Ba2YBiO6 in Fm-3m, on the lattice of Ba2YNbO6 | HSE06@PBE | computed bandgap energy 4.51 eV
PdCo3 in R-3m, -2.25% biaxial strain in the (0001) plane | WC | density of states within about 0.2 eV of the Fermi energy 1.110 states/eV per atom | average Fermi velocity 3.046 10⁵ m/s | spin polarisation near the Fermi level -69.41 % | max. atomic spin moment m$_s$ 1.786 μB
Al3As2Sb in P3m1 | SCAN | bulk modulus B 68 GPa
CaB2SnO6 in R-3, at 16 GPa | GGA-PBE | cell volume per atom 10.2 Å³/atom; vs measured: CaB2SnO6 (R-3) at ambient pressure: volume = 10.96 Å³/atom (diffraction)
cubic NbKO$_3$, +2.4% [111] uniaxial strain | GGA-PBEsol | computed bandgap energy 1.45 eV
CuAu-I-type Ga$_2$AsSb | r²SCAN | cell volume per atom 25.7 Å³/atom
TiPdSi2 in P21/m, -1.6% biaxial strain in the (100) plane | GGA-PBE | distance from titanium to the furthest atom in its first coordination sphere 2.745 Å | lattice strain perpendicular to the (100) planes 1.825 %
AlAs, ε$_{biax}$ = +1.6% in the (110) plane | GGA-PBE | cell volume per atom 24.1 Å³/atom; vs measured: unstrained AlAs (F-43m): volume = 22.67 Å³/atom (diffraction)
Zn$_7$S$_4$Se$_3$ in R3m, #160, +1.5% biaxial strain parallel to (0001), zero out-of-plane strain | PET-OMat-S (machine-learned potential) | strain energy 4.470 meV atom⁻¹ | mean in-plane stress σ$_∥$ (positive = tensile) 2.133 GPa
tetragonal TiPbO$_3$ in P4mm, #99, ε$_{biax}$ = +1.5% in the (100) plane | PBE0 | computed minimum direct energy gap 4.411 eV
cubic TaNaO$_3$, applied [110]–[001] shear of +3% | GGA-PBE | strain energy 2.808 meV atom⁻¹ | σ$_{shear}$ 2.374 GPa
IrCo3GeSi3 in R3, at 7.5 GPa | GGA-PBEsol | lattice parameter a 6.311 Å | unit-cell parameter c 7.848 Å | ρ 9.677 g/cm³ | mean nearest-neighbour distance 2.330 Å | minimum first-shell distance around Co 2.320 Å | distance from cobalt to the furthest atom in its first coordination sphere 2.793 Å
theta-Al$_2$O$_3$, +1.5% [010] uniaxial strain | GGA-PBE | computed bandgap energy 4.38 eV; vs measured: unstrained Al2O3 (θ, C2/m): band gap = 7.4 eV
Al$_5$Mg in P2/m, #10 | PBE+D3 (remark: doubtful: the k-mesh, or the interpolation on it, may be too coarse) | density of states within about 0.2 eV of the Fermi energy 0.369 states/eV per atom
AlHfCaSrO$_6$ in F$\bar{4}$3m, #216 | revTPSS | density of states within about 0.2 eV of the Fermi energy 0.434 states/eV per atom
Ti$_2$ZrPb$_3$O$_9$ in Pmm2, #25, ε$_{biax}$ = +2% in the (010) plane | GLLB-SC | hole conductivity effective mass (directional harmonic mean) 0.663 mₑ
FeCr$_3$O$_6$ in R3, #146 | GGA-PBEsol (remark: doubtful) | hole conductivity effective mass (directional harmonic mean) 2.930 mₑ
GaGe2SbTe5 in P3m1, -0.75% biaxial strain in the (0001) plane | rVV10 | lattice parameter a 4.244 Å | unit-cell parameter c 17.17 Å | ρ 6.043 g/cm³ | mean nearest-neighbour distance 2.957 Å | minimum first-shell distance around Ge 2.952 Å | distance from germanium to the furthest atom in its first coordination sphere 3.088 Å
CrTiCN in R3m, -2% biaxial strain in the (0001) plane | GGA-PBEsol | lattice strain perpendicular to the (0001) planes 1.160 %
HfPtS4 in P-4m2 | TPSS | computed bandgap energy 0.00 eV
AlGa$_4$Sb$_5$ in I$\bar{4}$, #82 | GGA-PBE (remark: doubtful: it includes the strain energy of another functional's geometry) | ΔE$_f$ -0.15 eV atom⁻¹
SnCaO$_3$ in Pm$\bar{3}$m, #221, lattice parameters set to CaTiO$_3$ values | GGA-PBE | mean nearest-neighbour distance 2.101 Å | Sn-site bond length averaged over the 6 nearest neighbours 1.940 Å
brannerite-type V$_2$ZnO$_6$, ε$_{biax}$ = -0.8% in the (001) plane | r²SCAN | cell volume per atom 10.9 Å³/atom; vs measured: unstrained V2ZnO6 (C2): volume = 11.07 Å³/atom (diffraction)
TaBiSr$_2$O$_6$ in Pmm2, #25 | GGA-PBEsol | softest optical mode frequency at q = 0 (negative if unstable) -78.10 1/cm | mean clamped-ion dielectric constant 4.588 | zero-frequency electronic refractive index (directional average) 2.142
AlGa$_5$P$_6$ in Cm, #8, uniaxial ε_[010] = -3%, ε$_⊥$ = 0 | GGA-PBE | computed bandgap energy 1.38 eV
Ti2HfCN2 in Imm2, +1% uniaxial strain along [100], other dimensions held | GGA-PBEsol | mean nearest-neighbour distance 2.143 Å | minimum first-shell distance around Ti 2.123 Å | distance from titanium to the furthest atom in its first coordination sphere 2.223 Å
hcp Ru in P63/mmc | EAM (force field) | isotropic shear modulus μ (Hill approximation) 192.4 GPa | aggregate Young's modulus Y (VRH) 506.5 GPa | stiffness matrix element C11 681.6 GPa | stiffness matrix element C12 325.0 GPa | stiffness matrix element C13 335.1 GPa | stiffness matrix element C33 792.3 GPa; vs measured: shear modulus = 172 GPa, Young's modulus = 411.88 GPa, C11 = 576.3 GPa (hexagonal, single crystal, 293 K, ultrasonic), C12 = 188 GPa (hcp, 300 K), C13 = 168.2 GPa (hcp, single crystal, 298 K), C33 = 624.2 GPa (hcp, single crystal, 298 K)
SnSi$_3$C$_2$Ge$_2$ in Cm, #8, ε$_{biax}$ = +0.5% in the (001) plane | GFN1-xTB (tight binding) | cell volume per atom 17.0 Å³/atom
Li$_3$PS$_4$ in I$\bar{4}$2m, #121, +1.5% biaxial strain parallel to (110), zero out-of-plane strain | GGA-PBE (remark: doubtful) | hole conductivity effective mass (directional harmonic mean) 1.546 mₑ
Cu$_2$SrSb$_2$ in P$\bar{4}$m2, #115 | GGA-PBE | ΔE$_f$ -0.08 eV atom⁻¹
Nb3W4 in Cm, +4.5% shear strain between [010] and [001] | optB88-vdW (remark: doubtful: the differences between the cells may be largely numerical noise or rounding) | density of states within about 0.2 eV of the Fermi energy 0.540 states/eV per atom
Zr$_2$TiHfO$_8$ in I$\bar{4}$2m, #121, ε$_{biax}$ = +1.5% in the (110) plane | GGA-PBE | lattice parameter a 5.053 Å | unit-cell parameter c 10.67 Å | ρ 6.549 g/cm³ | mean nearest-neighbour distance 1.985 Å | minimum first-shell distance around O 1.847 Å | distance from oxygen to the furthest atom in its first coordination sphere 2.266 Å